MgBaSO (space group P2_1/m), on the lattice of BaMnSO by PBEsol => highest zone-center phonon frequency of the computed cell 676.9 cm-1
Ir2SbAsSe2 (space group P2_1) by r2SCAN => mean high-frequency relative permittivity 15.78, static refractive index n(0) averaged over directions 3.972
AlCu2Ti (space group F-43m) by WC => average volume per atom 13.4 Å3/atom [measured: AlCu2Ti (Fm-3m): volume = 13.66 Å³/atom (diffraction)]
Ag4TiMg3 (space group P4/mmm) by MACE-MPA-0 (machine-learned potential) => average volume per atom 18.5 Å3/atom
Sn5GeAs6 (space group Cm) by r2SCAN+D3(BJ) => lowest zone-center optical phonon frequency (negative if imaginary) 45.66 cm-1
Mo7Ti (space group P4/mmm), -3% biaxial strain in the (001) plane, other dimensions held by PBEsol => lowest zone-center optical phonon frequency (negative if imaginary) 169.3 cm-1
RhMgNaH6 (space group F-43m) by r2SCAN+SOC => electron effective mass m* 0.49 m₀
Sn3Rh4Nb4Sb (space group P-43m), +1% biaxial strain in the (111) plane, other dimensions held by HSE06 => density of electronic states g(E) within roughly 0.4 eV on either side of the Fermi level 0.744 states/eV per atom, E_strain 4.760 meV atom⁻¹, half-trace of the in-plane stress tensor (compression negative) 3.827 GPa
RhYTe (space group F-43m) by r2SCAN => electron effective mass m* 0.15 m₀
Al4N3P (space group P3m1), at 12 GPa by OFR2 => average volume per atom 11.7 Å3/atom
ordered AlP0.75As0.25 (space group Amm2) by SCAN0 => computed bandgap energy 2.90 eV
Pt2HfB2 (space group I4/mmm) by r2SCAN (remark: without LO-TO splitting) => highest-frequency Γ mode without LO–TO splitting 873 cm-1
VMg3O4 (space group P2/c), -3.6% biaxial strain in the (100) plane, other dimensions held by PBEsol => lowest zone-center optical phonon frequency (negative if imaginary) 120.7 cm-1
GaAsS4 (space group I-4) by PBEsol => VRH shear modulus G 13.66 GPa, Young's modulus (Voigt–Reuss–Hill average) 33.39 GPa, C11 36.67 GPa, C12 0.14 GPa, C13 22.00 GPa
CdCuAgSiS4 (space group I-4) by AM05 (remark: doubtful: it includes the strain energy of another functional's geometry) => formation energy -0.44 eV per atom
Sc2NiZn (space group Fm-3m) by PET-OMat-S (machine-learned potential) => average volume per atom 17.2 Å3/atom
CuCa2O3 (space group Immm) by PBEsol+DMFT => largest persistent d-electron local moment in the paramagnet 0.754 μ_B, max. d-shell μ_inst 0.907 μ_B
Zn5Hg2MgSe8 (space group P3m1) by PBEsol => average volume per atom 24.3 Å3/atom
SiSe2F5 (space group C2/m), +0.75% shear strain between [100] and [010] by LDA => density of electronic states g(E) within roughly 0.2 eV on either side of the Fermi level 0.128 states/eV per atom
Fe2GaV (space group Fm-3m), -2.25% biaxial strain in the (001) plane by LDA => lowest zone-center optical phonon frequency (negative if imaginary) 209.7 cm-1
CuAu-type InCuS2 by r2SCAN+D3(BJ) (remark: doubtful: it includes the strain energy of another functional's geometry) => formation energy -0.69 eV per atom [measured: InCuS2 (I-42d): formation enthalpy = -222 kJ/mol, or -0.574 eV per atom (give or take 0.034, from 902 to 1,110 K, by Knudsen-cell mass spectrometry)]
wurtzite ZnTe, -1.2% biaxial strain in the (10-10) plane by DD-r2SCANH => computed bandgap energy 2.62 eV [measured: ZnTe (P63mc): band gap = 2.3 eV (nanostructure, micro-photoluminescence of single nanowires at room temperature)]
Sc3BiS2Te4 (space group R3m) by HSE06+D3(BJ) => computed min. direct gap 1.743 eV, orientationally averaged effective hole mass (harmonic average) 0.293 m₀
NiNbSi (space group P-62m) by MACE-MPA-0 (machine-learned potential) => C44 149.7 GPa, Hill-averaged Poisson ratio 0.305, vL (polycrystal) 6.781 km/s, transverse sound velocity vt of the polycrystalline aggregate 3.593 km/s, Debye temperature derived from elastic moduli 500.3 K